Simulation summary

Th4Sb3 (#220)
functional: r2SCAN+rVV10
volume: 30 Å³ per atom

Li3TcO4 (I-42m)
functional: r2SCAN
density: 3.42 g/cm³
energy above competing phases: 85 meV/atom
cohesive energy: 4.73 eV/atom

Na6MnTe4 (P63mc), double counting: following, kelvin: 600
functional: PBEsol+DMFT at 600 K, paramagnetic
gap of the paramagnet by DMFT: 2.0 eV
paramagnet's largest lasting local moment along one axis by DMFT: 4.8 μB
largest instantaneous local moment along one axis by DMFT: 4.79 μB

Ca2Tl2O5 (#63)
functional: PBE
density: 7.23 g/cm³
energy above competing phases: 17 meV/atom
cohesive energy: 4.27 eV/atom

L12 Ni3Ge (Pm-3m)
functional: r2SCAN
bulk modulus: 215 GPa

1T-PtS2 (P-3m1)
functional: r2SCAN+rVV10
net moment: 0.0 μB per atom

Mg3Pd (P63/mmc)
functional: r2SCAN
density: 3.84 g/cm³
energy above competing phases: 23 meV/atom
cohesive energy: 2.70 eV/atom
states at Fermi level: 0.46 per eV per atom

Ba3Si2O7 (#12)
functional: HSE06
energy of formation: -3.0 eV per atom

Pd2BaSb2 (#139)
functional: PBE
energy of formation: -0.8 eV per atom

LaTaO4 (Cmc21), start: r²SCAN
functional: GW (G0W0@r2SCAN)
computed band gap: 5.4 eV

sulphuric acid (H2SO4) (#15)
functional: r2SCAN
volume: 11 Å³ per atom
measured: volume = 11.15 Å³/atom (diffraction)

CoRb2O3 (#12)
functional: r2SCAN+U
energy of formation: -1.4 eV per atom

Mo3VO6 (#148)
functional: r2SCAN+U
largest atomic moment: 1.71 μB
magnetisation: 0.00 T
lead of parallel spins over the best other order: -182 meV per magnetic atom

hafnium(IV) silicate (HfSiO4) (#141)
functional: DD-r2SCANH with spin-orbit coupling
computed band gap: 8.7 eV
measured: HfSiO4 (amorphous): band gap = 6.0 eV

PtMn3C (#221)
functional: r2SCAN
volume: 13 Å³ per atom

ZnRb4O3 (#9)
functional: PBE
energy of formation: -1.1 eV per atom

LaKTe4 (#125)
functional: r2SCAN+rVV10
energy of formation: -1.2 eV per atom

Fe3Ag5O8 (#166)
functional: r2SCAN+U
volume: 13 Å³ per atom

rocksalt sodium fluoride
functional: an optimally tuned hybrid (PBE-based)
computed excess of the least direct gap over the band gap, by the optimally tuned hybrid: 0.00 eV
tuned share of exact exchange at short range: 48.3 %
spread of the Wannier function that it's tuned on: 0.59 Å²

Be2RbF5 (#5)
functional: r2SCAN
net moment: 0.0 μB per atom

Ca6GaSiN2 (P4/mmm)
functional: r2SCAN
net moment: 0.0 μB per atom

potassium hexafluorobromate(V) (KBrF6) (#166)
functional: r2SCAN+rVV10
density: 3.34 g/cm³
energy above competing phases: 6 meV/atom
cohesive energy: 2.57 eV/atom

rocksalt carborundum
functional: PBE
density: 3.99 g/cm³
energy above competing phases: 738 meV/atom
cohesive energy: 5.68 eV/atom
states at Fermi level: 0.18 per eV per atom
measured: SiC (phase not stated): density = 3.17 g/cm³ (293 K), cohesive energy = 1185 kJ/mol

GaVMo2O6 (R3)
functional: r2SCAN+U+rVV10
net moment: 0.0 μB per atom

orthorhombic gallium iron oxide
functional: r2SCAN
density: 5.55 g/cm³
energy above competing phases: 17 meV/atom
cohesive energy: 5.08 eV/atom
measured: density = 5.53 g/cm³ (orthorhombic, single crystal, X-ray density, Ga(2-x)Fe(x)O3 with x near 1, X-ray diffraction)

MnYLa2O6 (#14)
functional: r2SCAN
remark: the magnetic order is undecided
net moment: 0.4 μB per atom

Cr3Ba2O4Cl2 (#139)
functional: r2SCAN
remark: the magnetic order is undecided
net moment: 0.0 μB per atom

Cr2B2O5 (#2)
functional: r2SCAN+U
volume: 10 Å³ per atom

K2C3O7 (P1)
functional: r2SCAN
density: 2.15 g/cm³
cohesive energy: 5.34 eV/atom

ZnLiRbSe2 (#119)
functional: HSEsol
computed band gap: 2.9 eV

GdTiNbO6 (P21/c)
functional: r2SCAN+U
volume: 12 Å³ per atom

Pb2NaO4 (#227)
functional: r2SCAN
volume: 16 Å³ per atom